Computed values

Calculations on the point defect V_O⁰ (4-fold site) in tetragonal HfZr2TiO8 (I-4, #82) (24-atom cell, chemical potentials of the pure elements) with GGA-PBEsol yield a ΔEf of 5.69 eV.
With r²SCAN+D3(BJ), we obtain for F substituting for O (site 5 of 6) in MgSnO2 (Cm) (1 in 16) a calculated widest gap in the density of states around EF of 1.104 eV and a calculated electronic gap between occupied and empty levels of 0.368 eV.
In experiments on CuMnAs (tetragonal Cu2Sb type, P4/nmm), the ordered moment is 3.6 μB (film, for Mn, 300 K, neutron diffraction). Calculations on tetragonal CuMnAs (P4/nmm, #129) with GGA-PBEsol (remark: not the ground state) yield a DOS within ~0.2 eV of EF of 0.664 states/eV per atom, a spin polarization near the Fermi level of -19.94 % and a maximum site-projected spin moment of 2.923 μ_B.
Calculations on In2GaSb3 (Imm2) with r²SCAN yield an average volume per atom of 33.0 A^3/atom.
When bulk GaAs (zincblende, F-43m) is measured, the band gap is 1.43 eV. Calculations on the (110) surface of zinc-blende GaAs (14.2 Å thick film) with HSE06@PBE yield a calculated energy gap of 1.35 eV.
With GGA-PBE, we obtain for the (11-20) surface of Si2GeSn (P3m1) (6.1 Å film, hydrogen-capped) (remark: doubtful: it includes the strain energy of another functional's geometry) a γ (relative to bulk and molecular H2) of 0.112 J/m².
Calculations on Cs3BiAs2F18 (P-3) with PET-MAD-S 1.6 (machine-learned potential) yield a Hill shear modulus of 8.08 GPa, a polycrystalline Young's modulus (Hill) of 20.66 GPa, a max. Γ phonon freq. (computed cell) of 687.3 cm-1, a ΔE_mix vs. R-3 CsAsF6 and R-3 CsBiF6 of 3.924 meV per atom, a VRH Poisson's ratio of 0.279 and a longitudinal wave velocity of the polycrystalline aggregate of 2.479 km s⁻¹.
Calculations on the (010) surface of monoclinic BaNCSCl (P2_1/m, #11) (7.0 Å thick film) with LAK (remark: doubtful: it includes the strain energy of another functional's geometry) yield a surface energy per unit area of 0.40 J/m².
Calculations on the (100) surface of tetragonal HfSiO4 (P-42_1m, #113) (4.5 Å thick film) with r²SCAN yield an ionization potential (IP) of 8.51 eV.
Calculations on cubic Li3NbS4 (P-43m, #215) with GGA-PBEsol yield an average volume per atom of 27.5 A^3/atom.
With HSE06, we obtain for a (100) film of SnO2 (about 12 Å thick, with Se for the outermost O) a calculated energy gap of 0.00 eV.
In experiments on SiO2 (P3121), the volume is 12.58 Å³/atom (diffraction). Calculations on alpha-quartz SiO2 (P3_121, #152) with non-SCC DFTB (tight binding) yield an average volume per atom of 12.3 A^3/atom.
Calculations on the point defect V_Si⁰ in trigonal SnGe6Si (P3m1, #156) (periodic cell with 32 atoms) with optB86b-vdW yield a DOS within ~0.4 eV of EF of 0.210 states/eV per atom.
With r²SCAN, we obtain for Cs2H4AsPO8 (Pm) a volumetric mass density of 3.480 g/cm³, a mean nearest-neighbor separation of 1.476 angstrom, a unit-cell edge length a of 5.008 angstrom, a unit cell dimension b of 6.375 angstrom, a unit-cell edge length c of 7.885 angstrom and an angle β between the conventional lattice vectors a and c of 107.3 °.
Calculations on WMoN2 (P63/mmc) with r²SCAN yield a DOS within ~0.4 eV of EF of 0.395 states/eV per atom.
Calculations on the (100) surface of orthorhombic Pd2InAs (Pmn2_1, #31) (7.1 Å thick film) with WC yield a DOS within ~0.2 eV of EF of 0.439 states/eV per atom.
With GGA-PBEsol, we obtain for the point defect Pt_Co in orthorhombic Ba2CoO4 (Pnma, #62) (substituted fraction x = 1/4) (remark: not the ground state) a net spin magnetization integrated over the cell of 15 μ_B and a maximum site-projected spin moment of 2.733 μ_B.
In experiments on Ga2PAs (alloy, F-43m), the band gap is 2.0 eV (300 K). With PBE+D3, we obtain for CuPt-ordered Ga2PAs a calculated widest gap in the density of states around EF of 0.812 eV and a calculated electronic gap between occupied and empty levels of 0.812 eV.
Calculations on the (100) surface of tetragonal Ge5Si (I-4m2, #119) (4.0 Å film with H-terminated surfaces) with PBE0@PBE yield an ionization potential (IP) of 5.72 eV.
Experiment gives NbSe2 (P63/mmc) a work function of 5.9 eV. Calculations on an atomically thin sheet of 3R-NbSe2 (number of layers: 3) with LDA (remark: doubtful: the result may have an error that comes from the set-up or the analysis) yield a work function φ of 5.87 eV.
With GGA-PBEsol, we obtain for the point defect V_K⁰ in tetragonal K2AlF5 (P4/mmm, #123) (periodic cell with 32 atoms) a net spin magnetization integrated over the cell of 1 μ_B and a maximum site-projected spin moment of 0.048 μ_B.
Calculations on the (11-20) surface of trigonal LaLuO3 (P3m1, #156) (7.5 Å thick film) with HSE06@PBE yield a conduction band minimum below the vacuum level of 1.13 eV.
Calculations on orthorhombic Cu3CdAl8 (Cmmm, #65) with GGA-PBEsol yield a DOS within ~0.4 eV of EF of 0.273 states/eV per atom.
Calculations on the point defect V_Se⁰ (site 4 of 7) in monoclinic W2Mo2SSe7 (Pm, #6) (24-atom cell, chemical potentials of the pure elements) with r²SCAN+D3(BJ) yield a ΔEf of 3.25 eV.